LiSrAlF6 (LiSAF); vdW-DF3-opt2; isotropic shear modulus: 32.1 GPa; isotropic Young's modulus: 82.6 GPa; isotropic Poisson's ratio: 0.286; elastic constant C11: 106 GPa; elastic constant C12: 38.8 GPa; elastic constant C13: 47.6 GPa; vs experiment: Young's modulus 109 GPa (trigonal, 300 K)
Ta4AlC3 MAX phase; r2SCANh; isotropic shear modulus: 162 GPa; isotropic Young's modulus: 401 GPa; isotropic Poisson's ratio: 0.237; elastic constant C11: 472 GPa; elastic constant C12: 165 GPa; elastic constant C13: 158 GPa; vs experiment: shear modulus 132 GPa (β, 413 MAX phase), Young's modulus 324 GPa (β, 413 MAX phase), Poisson's ratio 0.23 (β)
antifluorite Be2C; r2SCAN+rVV10; isotropic shear modulus: 244 GPa; isotropic Young's modulus: 526 GPa; isotropic Poisson's ratio: 0.0779; elastic constant C11: 607 GPa; elastic constant C12: 8.3 GPa; elastic constant C13: 8.3 GPa; vs experiment: Young's modulus 314 GPa (cubic), Poisson's ratio 0.1 (ceramic, 298 K, hot pressed, 92% dense, 90-96% pure)
intermetallic YCu2 (Imma, orthorhombic); BEEF-vdW; isotropic shear modulus: 22.1 GPa; isotropic Young's modulus: 60.5 GPa; isotropic Poisson's ratio: 0.368; elastic constant C11: 122 GPa; elastic constant C12: 52.4 GPa; elastic constant C13: 80.0 GPa
chromium arsenide (CrAs) (Pnma, orthorhombic); PBE0; isotropic shear modulus: 70.4 GPa; isotropic Young's modulus: 172 GPa; isotropic Poisson's ratio: 0.221; elastic constant C11: 186 GPa; elastic constant C12: 66.4 GPa; elastic constant C13: 65.8 GPa
orthorhombic perovskite NaOsO3; r2SCAN+D4; isotropic shear modulus: 99.8 GPa; isotropic Young's modulus: 250 GPa; isotropic Poisson's ratio: 0.254; elastic constant C11: 303 GPa; elastic constant C12: 75.5 GPa; elastic constant C13: 153 GPa
diamond cubic Si; RPBE; isotropic shear modulus: 62.1 GPa; isotropic Young's modulus: 150 GPa; isotropic Poisson's ratio: 0.206; elastic constant C11: 149 GPa; elastic constant C12: 52.9 GPa; elastic constant C13: 52.9 GPa; vs experiment: shear modulus 66.5 GPa, Young's modulus 161 GPa (polycrystal, approximate value), Poisson's ratio 0.28 (diamond cubic, 300 K, (100) orientation), C11 166 GPa (diamond, single crystal, pure), C12 64 GPa (cubic, single crystal, 298 K, adiabatic), C13 63.9 GPa (single crystal, literature standard; sample axes, axes 1 and 2 not cube axes)
C15 NbCr2 (Fd-3m, cubic); revPBE; isotropic shear modulus: 63.6 GPa; isotropic Young's modulus: 174 GPa; isotropic Poisson's ratio: 0.368; elastic constant C11: 295 GPa; elastic constant C12: 183 GPa; elastic constant C13: 183 GPa; vs experiment: shear modulus 79.6 GPa (experiment quoted from Chu et al. 1995), Young's modulus 214.8 GPa (experiment quoted from Thoma et al. 1997), Poisson's ratio 0.32 (experiment quoted from Thoma et al. 1997)
rock-salt ZrC (Fm-3m, cubic); BLYP; isotropic shear modulus: 152 GPa; isotropic Young's modulus: 366 GPa; isotropic Poisson's ratio: 0.206; elastic constant C11: 413 GPa; elastic constant C12: 104 GPa; elastic constant C13: 104 GPa; vs experiment: shear modulus 168 GPa (average shear modulus), Young's modulus 402 GPa, Poisson's ratio 0.2, C11 472 GPa (rock salt, single crystal), C12 100 GPa (rock salt (B1))
orthorhombic OsB2 (Pmmn); rev-vdW-DF2; isotropic shear modulus: 167 GPa; isotropic Young's modulus: 426 GPa; isotropic Poisson's ratio: 0.275; elastic constant C11: 546 GPa; elastic constant C12: 178 GPa; elastic constant C13: 126 GPa; vs experiment: Young's modulus 410 GPa
face-centered cubic Au; revTPSS; isotropic shear modulus: 30.2 GPa; isotropic Young's modulus: 85.8 GPa; isotropic Poisson's ratio: 0.419; elastic constant C11: 199 GPa; elastic constant C12: 166 GPa; elastic constant C13: 166 GPa; vs experiment: shear modulus 27.8 GPa (298 K), Young's modulus 81 GPa (fcc), Poisson's ratio 0.42 (hard drawn), C11 189 GPa (fcc), C12 162.8 GPa (A1, single crystal, 298 K, adiabatic)
Ca2MgSi2O7 (P-42_1m, tetragonal); HSEsol; isotropic shear modulus: 38.5 GPa; isotropic Young's modulus: 102 GPa; isotropic Poisson's ratio: 0.326; elastic constant C11: 157 GPa; elastic constant C12: 94.2 GPa; elastic constant C13: 55.1 GPa; vs experiment: C11 175 GPa (295 K, piezoelectric resonance), C13 66 GPa (295 K, piezoelectric resonance)